| formula | symmetry | system | experiment | functional | remark | result |
|---|---|---|---|---|---|---|
| tetragonal strontium peroxide | I4/mmm | - | a = 5.03 Å (CaC2 type, larger face-centred tetragonal cell) | GGA-PBE | - | lattice constant a 3.563 Å; lattice constant c 6.819 Å |
| Be2SiO4 | R-3 | - | a = 12.45, c = 8.23 Å (phenakite) | HSE | - | lattice constant a 12.455 Å; lattice constant c 8.233 Å |
| monoclinic cesium dihydrogen phosphate | P21/m | - | - | HSE06+D3 | - | bulk modulus 26 GPa |
| AuI | P42/ncm | - | volume 32.48 Å³/atom (diffraction) | optB88-vdW | - | volume 33.1 Å³ per atom |
| columbite cobalt niobate | - | - | - | revPBE | - | electronic permittivity 7.03 |
| full-Heusler Fe2SnV | - | - | - | rVV10 | - | energy of formation 0.00 eV per atom |
| orthorhombic potassium peroxide | Cmce | - | volume 19.10 Å³/atom (diffraction) | optB86b-vdW | - | volume 18.7 Å³ per atom |
| tetragonal bismuth oxybromide | P4/nmm | - | - | r2SCAN+rVV10, harmonic | without LO-TO splitting | top optical phonon 472 cm⁻¹ |
| Sc5Si3 | P63/mcm | - | formation enthalpy -719.1 kJ/mol (solute-solvent drop calorimetry at 1473 K) | vdW-DF-cx | - | energy of formation -0.82 eV per atom |
| B2 cesium chloride | - | - | a = 4.11 Å (CsCl type, 298 K) | HSE | - | lattice constant a 4.177 Å |
| chalcostibite copper antimony disulfide | Pnma | - | a = 6.016, b = 3.797, c = 14.499 Å (powder XRD, on the paper's own axes) | SCAN | - | lattice constant a 6.081 Å; lattice constant b 3.793 Å; lattice constant c 14.472 Å |
| niobium tin carbide MAX phase | P63/mmc | - | a = 3.24, c = 13.8 Å (MAX phase) | r2SCAN+D3 | - | lattice constant a 3.247 Å; lattice constant c 13.735 Å |
| chalcopyrite cadmium silicon arsenide | - | - | - | PBE0 | - | volume 23.9 Å³ per atom |
| akimotoite (MgSiO3) | R-3 | - | bulk modulus 212 GPa (ilmenite, Brillouin scattering) | PBE+D3 | - | bulk modulus 199 GPa |
| dolomite calcium magnesium carbonate | R-3 | - | bulk modulus 94.1 GPa (dolomite, single crystal, high-pressure single-crystal X-ray diffraction) | PET-OMAD, Reuss's bound at 300 K, on a structure that the potential relaxed and DFT didn't | - | bulk modulus 87 GPa |
| tetragonal yttrium tetraboride | P4/mbm | - | volume 10.16 Å³/atom (diffraction) | optB86b-vdW | - | volume 10.1 Å³ per atom |
| perite (BiClO2Pb) | - | on the r2SCAN structure | optical gap 2.45 eV (at an unstated temperature, by diffuse reflectance, on a powder) | PBE0 | - | calculated band gap 3.76 eV |
| defect chalcopyrite zinc thiogallate | - | on the r2SCAN structure | - | an optimally tuned hybrid with spin-orbit coupling | - | calculated band gap 4.04 eV |
| Ba5Ta4O15 | P-3m1 | - | volume 14.23 Å³/atom (diffraction) | revPBE | - | volume 15.1 Å³ per atom |
| monoclinic NaSb | P21/c | - | formation enthalpy -66.2 kJ/mol, or -0.343 eV/atom | r2SCAN+rVV10, corrected for spin-orbit coupling | - | energy of formation -0.44 eV per atom |
| monoclinic Ba3Se9Ta2 | P21/c | - | - | r²SCAN | - | cohesive energy 4.71 eV per atom |
| B2 RuAl | Pm-3m | - | volume 13.39 Å³/atom (diffraction) | PET-OMATPES (a learned potential that was trained on r2SCAN), at its own relaxed structure and not DFT's | - | volume 13.3 Å³ per atom |
| GdVO4 | I41/amd | - | volume 13.86 Å³/atom (293 K, diffraction) | HSE | - | volume 13.7 Å³ per atom |
| monoclinic sodium hexafluoroaluminate | P21/c | - | volume 11.79 Å³/atom (295 K, diffraction) | vdW-DF2 | - | volume 12.2 Å³ per atom |
| stannite Cu2ZnGeSe4 | I-42m | - | volume 21.73 Å³/atom (diffraction) | optB88-vdW | - | volume 22.6 Å³ per atom |
| corundum-type Mg4Nb2O9 | - | - | - | PBE0 | - | calculated least direct gap 6.14 eV |
| orthorhombic O18Se5Sr2V3 | Pnma | - | - | revPBE+D3 | - | spin moment of V 0.66 μB |
| cubic AuNb3 | Pm-3n | - | - | optB86b-vdW | - | spin moment of Nb 0.00 μB |
| tetragonal As2LaPd2 | I4/mmm | - | - | vdW-DF3-opt2 | - | volume 19.4 Å³ per atom |
| Rh2S3 | Pbcn | - | formation enthalpy -260 kJ/mol (298 K, thermochemical tables) | GGA-PBE | - | energy of formation -0.49 eV per atom |
| Cr2GaC | P63/mmc | - | - | B3LYP | - | volume 12.5 Å³ per atom |
| Ce3Pd3Bi4 | I-43d | - | - | optB88-vdW | - | spin moment of Ce 0.00 μB |